Calculated properties

BiNbO4 (P-1) was studied in HSE06, where its calculated least direct gap equals 3.83 eV and its calculated band gap with spin-orbit coupling equals 3.66 eV. Experiment gives BiNbO4 (P-1) a band gap of 3.36 eV (powder, diffuse reflectance) and an optical gap of 3.36 eV (at an unstated temperature, by diffuse reflectance, on a polycrystal).
Within r²SCAN, Ca8Ba4H21F3 (P321) is found to have a net moment of 0.0 μB/atom.
ThNd2O4Te (P4/mmm) was studied in HSE06 (remark: 4f moments left out), where its net moment equals 0.0 μB/atom.
Interstitial Ag in GeO2 (I4/m) was studied in r²SCAN, where its volume that one added Ag atom takes up equals 7.6 Å³ and its change of the cell's net moment with one Ag atom added equals 0.00 μB.
Within HSE06, YTlO3 (Ibca) is found to have an energy of formation of -2.1 eV/atom.
AlCuSi2N4 (Pc) was studied in r²SCAN, where its density equals 4.26 g/cm³, its energy above competing phases equals 84 meV/atom and its cohesive energy equals 5.56 eV/atom.
WTl2O6 (P321) was studied in HSE06, where its calculated band gap equals 2.5 eV.
Ga3Te2S (C2/m) was studied in the study of doping limits (r²SCAN+rVV10, against HSE06's band edges), where its p-type doping limit above the valence-band top equals -0.40 eV.